Calculated properties

Compound, Symmetry, Case, Theory, Remark, Result, experimental value
Al2Te3Se2, "Cm, no. 8", -, LDA, -, mean electronic dielectric constant ε∞ 14.13; n∞ (orientational average) 3.759, -
SrCaTi2N4, "P4mm, no. 99", -, PBEsol, doubtful, "mean electronic dielectric constant ε∞ 9.769; κl,avg (300 K) 4.644 W/m-K; basal-plane (⊥ c) lattice thermal conductivity at T = 300 K 5.189 W/m-K; lattice thermal conductivity parallel to c (300 K) 3.555 W/m-K; average κL at 300 K (isotopically pure) 4.672 W/m-K; n∞ (orientational average) 3.126", -
BeZn5SSe5, "Pm, no. 6", -, r2SCAN+D3(BJ), -, mean electronic dielectric constant ε∞ 6.103; n∞ (orientational average) 2.470, -
BaGa2O4 (barium gallate), "I41/a, no. 88", -, EV93, -, mean electronic dielectric constant ε∞ 4.136; n∞ (orientational average) 2.034; linear birefringence (e-ray index minus o-ray index) 0.103, -
Bi2TaNbO8, P2, -, PBEsol, -, mean electronic dielectric constant ε∞ 6.658; n∞ (orientational average) 2.580, -
CdAlAsSe, R3m, -, PBEsol, doubtful, mean electronic dielectric constant ε∞ 8.752; n∞ (orientational average) 2.958, -
Al4NP3, "P-4m2, no. 115", -, PBEsol, doubtful, mean electronic dielectric constant ε∞ 8.684; n∞ (orientational average) 2.947, -
ZnTe (zinc telluride), "I4/m, no. 87", -, PBEsol, doubtful, mean electronic dielectric constant ε∞ 7.439; n∞ (orientational average) 2.727, "ZnTe (F-43m): refractive index = 2.7 (n_infinity, electronic long-wavelength limit); ZnTe (cubic, F-43m): electronic permittivity = 7.3 (300 K)"
CsRb2AuC4N4, Cc, -, r2SCAN, -, mean electronic dielectric constant ε∞ 2.532; n∞ (orientational average) 1.591, -
Y2Sc2InN5, "R3m, no. 160", -, PBEsol, doubtful, "mean electronic dielectric constant ε∞ 10.62; κl,avg (300 K) 8.108 W/m-K; basal-plane (⊥ c) lattice thermal conductivity at T = 300 K 9.279 W/m-K; lattice thermal conductivity parallel to c (300 K) 5.765 W/m-K; average κL at 300 K (isotopically pure) 8.112 W/m-K; n∞ (orientational average) 3.259", -
LiCu2VSe3S, "Cm, no. 8", -, HLE16, doubtful, mean electronic dielectric constant ε∞ 4.700; n∞ (orientational average) 2.168, -
AgBC4N4 (silver tetracyanoborate), "P-43m, no. 215", -, AM05, -, mean electronic dielectric constant ε∞ 2.498; n∞ (orientational average) 1.581; linear birefringence (e-ray index minus o-ray index) 0.000, -
NaO2Cl, "C2/c, no. 15", "uniaxial strain ∥ [001]: +1%, transverse dimensions constant", AK13, -, mean electronic dielectric constant ε∞ 2.216; n∞ (orientational average) 1.488, -
NaScAg2Cl6, "R3, no. 146", "+1.5% (0001) biaxial strain, out-of-plane dimension fixed", r2SCAN+D3(BJ)-ATM, -, mean electronic dielectric constant ε∞ 3.361; n∞ (orientational average) 1.833; linear birefringence (e-ray index minus o-ray index) -0.045, -
CsRbLiBi, "P21/m, no. 11", -, r2SCAN+D3(BJ)-ATM, doubtful, mean electronic dielectric constant ε∞ 6.201; n∞ (orientational average) 2.490, -
Li2InGaSe4, I-4, at 3 GPa, r2SCAN+D4, -, mean electronic dielectric constant ε∞ 5.446; n∞ (orientational average) 2.334; linear birefringence (e-ray index minus o-ray index) 0.066, -
Tl2HfCl2Br4, "C2/m, no. 12", -, PBEsol, -, mean electronic dielectric constant ε∞ 4.524; n∞ (orientational average) 2.127, -
AgInGa4TeS3Se4, Cm, -, PBEsol, doubtful, mean electronic dielectric constant ε∞ 8.709; n∞ (orientational average) 2.951, -
ordered Ba0.5Ca0.5S, "R-3m, no. 166", -, r2SCAN, -, mean electronic dielectric constant ε∞ 4.572; n∞ (orientational average) 2.138; linear birefringence (e-ray index minus o-ray index) 0.017, -
Mg2SiSe4, I-42m, -, PBEsol, -, mean electronic dielectric constant ε∞ 5.219; n∞ (orientational average) 2.285; linear birefringence (e-ray index minus o-ray index) -0.002, -
LiN3 (lithium azide), "C2/m, no. 12", -, PBEsol, -, mean electronic dielectric constant ε∞ 2.923; n∞ (orientational average) 1.710, -
KNaZnTe2, I-4m2, -, r2SCAN+D3(BJ)-ATM, -, mean electronic dielectric constant ε∞ 5.699; n∞ (orientational average) 2.387, -
K3Bi3Te2SSe3, "Cm, no. 8", -, PBEsol, doubtful, mean electronic dielectric constant ε∞ 9.946; n∞ (orientational average) 3.154, -
Cs3RbPd2Te4, "C2, no. 5", P = 1 GPa, r2SCAN+D3(BJ)-ATM, doubtful, mean electronic dielectric constant ε∞ 6.627; n∞ (orientational average) 2.574, -
K2YBiSe3S, "Pm, no. 6", -, r2SCAN, -, mean electronic dielectric constant ε∞ 6.050; n∞ (orientational average) 2.460, -
MgSiO3 (magnesium metasilicate), "Ibam, no. 72", -, r2SCAN+D3(BJ)-ATM, -, mean electronic dielectric constant ε∞ 2.292; n∞ (orientational average) 1.514, "MgSiO3 (Pbca): electronic permittivity = 2.69 (along b, 60 K, polarised infrared reflectance); MgSiO3 (enstatite): refractive index = 1.65 (approximate average index)"
ZnO (zinc oxide), "I4/m, no. 87", -, N12, -, mean electronic dielectric constant ε∞ 3.601; n∞ (orientational average) 1.898, "ZnO (wurtzite, P63mc): electronic permittivity = 3.75; ZnO (zincite, P63mc): refractive index = 2.013 (at 589 nm)"
AuInTeSe, P1, -, r2SCAN, doubtful, mean electronic dielectric constant ε∞ 8.855; n∞ (orientational average) 2.976, -
Ba3La3YO9, "R3, no. 146", -, r2SCAN, -, mean electronic dielectric constant ε∞ 3.941; n∞ (orientational average) 1.985; linear birefringence (e-ray index minus o-ray index) 0.002, -
SrAl2O4 (strontium aluminate), "C2, no. 5", -, r2SCAN+D3(BJ), -, mean electronic dielectric constant ε∞ 2.752; n∞ (orientational average) 1.659, "SrAl2O4 (P21): refractive index = 1.649 (at 589 nm, least principal value)"
Lu2Al2GaN5, "R-3m, no. 166", uniaxially strained by -2.4% along [1-100], r2SCAN+D3(BJ)-ATM, -, mean electronic dielectric constant ε∞ 7.071; n∞ (orientational average) 2.659, -
FrRbAg2Te2, "P-3m1, no. 164", -, HLE16, -, mean electronic dielectric constant ε∞ 4.679; n∞ (orientational average) 2.163, -